ST12 Ge / r²SCAN / computed electronic band gap 0.77 eV
cubic SnS2 (Fd-3m), +1.6% uniaxial strain along [111], other dimensions held / GGA-PBE / computed electronic band gap 1.13 eV; vs observed: unstrained SnS2 (P-3m1): band gap = 2.34 eV (indirect absorption edge at 5-300 K)
rhombohedral WSSe (R3m), at 1 GPa / GW (G0W0 from PBE) / computed electronic band gap 1.10 eV; vs observed: WSSe (R3m): optical gap = 1.77 eV (film, 1 layer, 295 K, micro-photoluminescence peak)
orthorhombic CdInAlO4 (Imma), +3.38% shear strain between [001] and [100] / HSE06@PBE / computed electronic band gap 2.85 eV
orthorhombic ZnGeN2, +3% uniaxial strain along [010] / HSE06@PBE / computed electronic band gap 2.85 eV; vs observed: unstrained ZnGeN2 (orthorhombic, Pna21): band gap = 3.3 eV
TiPtSe2Te2 (P-3m1), at 4 GPa / LDA / computed electronic band gap 0.00 eV
zinc-blende InSb (F-43m) / r²SCAN (remark: doubtful: the gap is so narrow that the bands may be crossed or inverted) / computed electronic band gap 0.02 eV; vs observed: band gap = 0.17 eV (zincblende, 300 K)
CdSnO2 (P4mm) / GGA-PBEsol / computed electronic band gap 0.47 eV
rhombohedral GaSc3O6 (R3), -2% biaxial strain in the (0001) plane / HSE / computed electronic band gap 6.19 eV
trigonal GaAl2As2Sb (P3m1) / HSE06+D3(BJ) / computed electronic band gap 0.79 eV
rutile TiO2, +2% uniaxial strain along [001] / HSE / computed electronic band gap 3.36 eV; vs observed: unstrained TiO2 (rutile, P42/mnm): band gap = 3.0 eV (direct)
orthorhombic GaAl3P2As2 (Pmm2) / GW (G0W0 from PBE) / computed electronic band gap 1.89 eV
trigonal CdHgAsCl (P3m1), at 0.5 GPa / PBE+D4 / computed electronic band gap 0.00 eV
rhombohedral BiScO3 (R-3c) / GGA-PBEsol / computed electronic band gap 1.96 eV
wurtzite Si0.5Ge0.5 (P63mc) / HSE / computed electronic band gap 1.02 eV; vs observed: Si0.5Ge0.5 (alloy, amorphous): optical gap = 1.43 eV (film, hydrogenated a-Si,Ge:H, about 50 at.% Ge, magnetron sputtered, Tauc plot)
cubic ordered Cd0.75Hg0.25O (Pm-3m) / PBE+U / computed electronic band gap 0.00 eV
triclinic Zr2N2O (P1), -3% uniaxial strain along [001] / GGA-PBEsol / computed electronic band gap 1.76 eV
orthorhombic ordered W0.5Mo0.5O3 (Imma), +3.6% uniaxial strain along [001], other dimensions held / GGA-PBE (remark: doubtful: the gap is so narrow that the bands may be crossed or inverted) / computed electronic band gap 0.12 eV
rhombohedral CaPbF4 (R-3m), +2% biaxial strain in the (0001) plane / HSE06@PBE / computed electronic band gap 5.93 eV
α-BiFeO3 / SCAN / computed electronic band gap 1.81 eV
trigonal Ca3P2 (P-3m1), +1% uniaxial strain along [11-20] / PBE0 / computed electronic band gap 2.13 eV
tetragonal Tl4PbTe3 (I4/mcm), +1.5% biaxial strain in the (001) plane / PBE0 / computed electronic band gap 1.26 eV; vs observed: unstrained Tl4PbTe3 (tetragonal, I4/mcm): band gap = 0.19 eV (single crystal, ellipsometry / UV-vis diffuse reflectance)
SnSi5 (P3m1) / GGA-PBE (remark: doubtful: the gap is so narrow that the bands may be crossed or inverted) / computed electronic band gap 0.09 eV
orthorhombic Ni3AgCu2Bi2 (Pmm2) / MS2 / computed electronic band gap 0.00 eV